Simulation summary

Within DFT-HSE06, ordered In0.875Al0.125P (No. 160) is found to have a calculated bandgap energy of 1.6 eV.
Within rSCAN, Hg4SSeTe2 (No. 156) (with the lattice vectors of Cd4SSeTe2) is found to have a calculated bandgap energy of 0.0 eV.
Within LDA (VWN), AlIrMnTa (No. 216) (+1.5% [111] uniaxial strain, lateral dimensions fixed) is found to have a calculated bandgap energy of 0.0 eV.
Within DFT-HSE06, MgPd2Y (No. 225) (with the lattice vectors of MgYAu2) is found to have a calculated bandgap energy of 0.0 eV.
CdPb2S2Se (No. 164) (under an applied pressure of 1 GPa) was studied in DFT-PBEsol, where its calculated bandgap energy equals 0.5 eV.
Ba2OS3Sn (No. 71) was studied in DFT-HSE06, where its calculated bandgap energy equals 1.7 eV.
SSr3Te2 (No. 164) was studied in GW (G₀W₀@LDA), where its calculated bandgap energy equals 2.8 eV.
Au3CaMg2 (No. 123) was studied in HSE12, where its calculated bandgap energy equals 0.0 eV.
Within WC, GeNbTa (No. 107) (with the lattice vectors of TaNbSn) is found to have a calculated bandgap energy of 0.0 eV.
AuI4Rb5 (No. 139) was studied in DFT-HSE06, where its calculated bandgap energy equals 3.5 eV.
BaCu2Se2 (No. 164) (with the lattice vectors of SrCu2Se2) was studied in GAM, where its calculated bandgap energy equals 0.9 eV. In the lab, BaCu2Se2 (Pnma) shows an optical gap of 1.8 eV (roughly, at room temperature, by optical transmission and diffuse reflectance, on a polycrystal).
Within DFT-HSE06, Ag2BGaS2Se2 (No. 5) is found to have a calculated bandgap energy of 2.3 eV.
CsLaTe2 (No. 160) was studied in DFT-HSE06, where its calculated bandgap energy equals 2.4 eV.
Within PBEsol+U, ordered Cd0.8Zn0.2S (No. 119) is found to have a calculated bandgap energy of 1.2 eV.
Within DFT-HSE06, CdS3Si (No. 148) is found to have a calculated bandgap energy of 2.2 eV.
Within DFT-HSE06, Ca3GaO (Pm-3m) (-1.6% biaxial strain in the (001) plane) is found to have a calculated bandgap energy of 0.0 eV.
Ba6HfO8 (No. 225) (under an applied pressure of 1 GPa) was studied in HSEsol, where its calculated bandgap energy equals 3.8 eV.
Al2Mg2S2Se3 (No. 164) (-4.5% uniaxial deformation along [1-100]) was studied in rVV10, where its calculated bandgap energy equals 1.0 eV.
BaCdSe2O6 (R-3) was studied in DFT-HSE06, where its calculated bandgap energy equals 5.4 eV.
D03 Fe3Ga (No. 225) was studied in r2SCAN-L, where its calculated bandgap energy equals 0.0 eV.
zinc-blende GaAs (F-43m) (+1% biaxial strain in the (110) plane) was studied in DFT (LDA) (remark: doubtful: the gap is so narrow that the bands may be crossed or inverted), where its calculated bandgap energy equals 0.1 eV. When unstrained GaAs (F-43m) is measured, the band gap is 1.43 eV (bulk).
YMn2O6 (P-31m) was studied in DFT-HSE06, where its calculated bandgap energy equals 0.0 eV.
ZnGeSe3 (R-3) was studied in DFT (LDA) (remark: doubtful: it relaxed to a cell whose proportions differ from the given one's by over 8%), where its calculated bandgap energy equals 0.0 eV.
BaCuIn3 (No. 221) was studied in DFT-r2SCAN, where its calculated bandgap energy equals 0.0 eV.